Simulation summary

## RbSnCl$_{3}$ [Pnma]
r²SCAN+rVV10 results
ΔH$_{f}$: -1.69 eV atom⁻¹

## AlSe [R3m]
r²SCAN+rVV10 results
ΔH$_{f}$: -0.82 eV atom⁻¹

## HfOsP [P-62m]
DFT-r2SCAN results
ΔH$_{f}$: -0.95 eV atom⁻¹

## SrSI [P2$_{1}$/c]
rev-vdW-DF2 results
ΔH$_{f}$: -1.64 eV atom⁻¹

## SrNiF$_{6}$ [R$\bar{3}$m]
r²SCAN+U results
ΔH$_{f}$: -2.65 eV atom⁻¹

## Zn2TeSe [R3m]
r²SCAN+rVV10 results
ΔH$_{f}$: -0.65 eV atom⁻¹

## Cu$_{3}$Mg$_{2}$TaO$_{6}$ [C2/m]
DFT-r2SCAN results
ΔH$_{f}$: -2.10 eV atom⁻¹

## ordered Zr$_{0.5}$Ti$_{0.5}$O$_{2}$ [I$\bar{4}$m2]
DFT-r2SCAN results
ΔH$_{f}$: -3.48 eV atom⁻¹
experiment: Zr0.5Ti0.5O2 (alloy, Pbcn): formation enthalpy = -3.497 eV/atom (298 K, oxide-melt solution calorimetry)

## Cs$_{2}$BeGeO$_{4}$ [F$\bar{4}$3m]
DFT-r2SCAN results
ΔH$_{f}$: -2.09 eV atom⁻¹

## defect chalcopyrite HgGa$_{2}$Se$_{4}$
HSE06+D3 results
ΔH$_{f}$: -0.61 eV atom⁻¹

## HgHf$_{3}$Te$_{2}$ [P4/mmm]
r²SCAN+rVV10 results
ΔH$_{f}$: -0.56 eV atom⁻¹

## ZrTeI [Pmmn]
r²SCAN+rVV10 results
ΔH$_{f}$: -1.07 eV atom⁻¹

## ZnAl$_{2}$Rh$_{2}$O$_{7}$ [P6$_{3}$mc]
DFT-r2SCAN results
ΔH$_{f}$: -2.03 eV atom⁻¹

## α-ThC2 [C2/c]
DFT-r2SCAN results
ΔH$_{f}$: -0.39 eV atom⁻¹
experiment: formation enthalpy = -117.2 kJ/mol (monoclinic, 298 K)

## Ca2(PF6)2ClF [P-1]
DFT-r2SCAN results
ΔH$_{f}$: -3.16 eV atom⁻¹

## CaLu$_{2}$O$_{4}$ [Cmcm]
DFT-r2SCAN results
ΔH$_{f}$: -3.63 eV atom⁻¹